Calculated properties

1. vacancy-ordered double perovskite Cl6Cs2Pb (space group Fm-3m): DFT-LDA cell volume per atom 28 Å^3/atom [measured: volume 31.57 Å³/atom (diffraction)]
2. Ga2InLuO6 (space group P-3m1): DFT (PBE) calculated lowest direct bandgap 1.766 eV
3. ordered Ta0.25Nb0.75N (space group Pmm2): DFT (PBEsol) (remark: doubtful: it includes the strain energy of another functional's geometry) formation energy per atom -1.4 eV/atom
4. CoCu (space group Fd-3m): DFT (PBEsol) density of states within about 0.4 eV of the Fermi energy 0.920 states/eV per atom, spin polarization near the Fermi level -63.19 %, largest local spin magnetic moment μ_spin 1.635 Bohr magnetons
5. ordered PbS0.5Se0.5 (space group Imma): MACE-MPA-0 (machine-learned potential) bulk modulus B 46 GPa
6. C5GeSi4Sn2 (space group Pm), +2.4% uniaxial strain along [100]: DFT (PBEsol) cell volume per atom 13 Å^3/atom
7. MnSnN2 (space group C2/m), +2.4% biaxial strain in the (010) plane: DFT (PBE) maximum distance from N to its first-shell neighbors 2.368 Å, εzz (z normal to the (010) plane) -1.317 %
8. KNiO9V3 (space group R3): PBE+U net spin moment 0.1 Bohr magnetons per atom
9. Cu3Sn (space group Pmmn), -1.6% biaxial strain in the (001) plane: DFT (PBE) lattice parameter along the a axis 4.276 Å, b-axis length 5.410 Å, c lattice constant 5.016 Å, mass density 8.853 g/cm^3, mean NN distance 2.640 Å, minimum first-shell coordination distance d_min of Cu 2.613 Å [measured: Cu3Sn (Pmmn): a = 4.32, b = 5.49, c = 4.74 Å (diffraction, on the paper's own axes); unstrained Cu3Sn (orthorhombic Cu3Ti type, Pmmn): density 8.9 g/cm³]
10. O6Pb2TiZr (space group Amm2), +2.25% biaxial strain in the (001) plane: DFT (PBE) calculated band gap 2.2 eV
11. NiAs-type MnSe (space group P63/mmc): DFT (PBE) largest local spin magnetic moment μ_spin 4.036 Bohr magnetons
12. cubic perovskite AlLaO3, +2.25% biaxial strain in the (001) plane: MACE-MPA-0+D3(BJ) (machine-learned potential) minimum optical phonon frequency ω_min at the Γ point (imaginary modes negative) 110.6 cm⁻¹
13. Ga2GeTe4 (space group R-3m), +2.4% biaxial strain in the (0001) plane, other dimensions held: rev-vdW-DF2 mean NN distance 2.846 Å, minimum first-shell coordination distance d_min of Ge 2.945 Å, maximum distance from Ge to its first-shell neighbors 2.945 Å
14. Al2Cu (space group I4/mmm), -1% uniaxial strain along [100]: DFT (PBEsol) (remark: doubtful) strain energy 0.596 meV/atom
15. Mo6NbW (space group Pmmm): MACE-MPA-0 (machine-learned potential) cell volume per atom 16 Å^3/atom
16. C2TaV (space group P-6), +1.2% biaxial strain in the (11-20) plane: r2SCAN meta-GGA calculated band gap 0.0 eV
17. GeTe, isolated sheet: DFT (PBEsol) calculated lowest direct bandgap 0.737 eV
18. CuFeLa4O8 (space group Cmmm), +0.8% biaxial strain in the (010) plane: DFT (PBEsol) lattice parameter along the a axis 5.661 Å, b-axis length 12.44 Å, c lattice constant 5.662 Å, mass density 6.690 g/cm^3, mean NN distance 2.175 Å, minimum first-shell coordination distance d_min of Fe 1.890 Å
19. HO2Sc (space group Cmc21), at 6 GPa: CHGNet 0.3.0+D3(BJ) (machine-learned potential) cell volume per atom 10 Å^3/atom
20. MgSe2Sn (space group P4/mmm): r2SCAN+rVV10 formation energy per atom -0.9 eV/atom
21. AuInV4Se8 (space group F-43m): r2SCAN meta-GGA net spin moment 0.6 Bohr magnetons per atom
22. vacancy-ordered double perovskite Cl6Cs2Pt: DFT (PBEsol) calculated band gap 2.0 eV [measured: optical gap 2.16 eV (powder)]
23. N2NaNb (space group R-3m), +1% uniaxial strain along [1-100]: optB88-vdW cell volume per atom 12 Å^3/atom
24. AuInO2 (space group P3m1): DFT (PBEsol) cell volume per atom 17 Å^3/atom
25. Al2Au2Th (space group P4/nmm), +0.75% biaxial strain in the (110) plane: r2SCAN meta-GGA density of states within about 0.2 eV of the Fermi energy 0.363 states/eV per atom, strain energy 1.376 meV/atom, mean in-plane stress σ∥ (positive = tensile) 1.477 GPa
26. LiBeP (space group P4/nmm), +0.5% biaxial strain in the (001) plane: DFT-LDA strain energy 0.364 meV/atom, mean in-plane stress σ∥ (positive = tensile) 0.931 GPa
27. InSc2AlN4 (space group P-4m2), -0.75% biaxial strain in the (001) plane: AM05 (remark: doubtful) directionally averaged hole effective mass (harmonic mean) 1.056 m₀
28. HfN2W (space group P-6m2): r2SCAN meta-GGA cell volume per atom 11 Å^3/atom
29. BiSb3Te6, isolated sheet, +1% biaxial strain in its plane: HSEsol calculated lowest direct bandgap 1.247 eV
30. 2H-Ag: DFT (PBE) (remark: without LO-TO splitting) top zone-centre optical mode 173 cm⁻¹
31. ordered InTe0.5Se0.5, isolated sheet, +1% biaxial strain in its plane: rSCAN (remark: doubtful) ionization energy 5.8 eV
32. Pb3HfNb2O9 (space group Cmmm): DFT (PBEsol) density of states within about 0.4 eV of the Fermi energy 0.313 states/eV per atom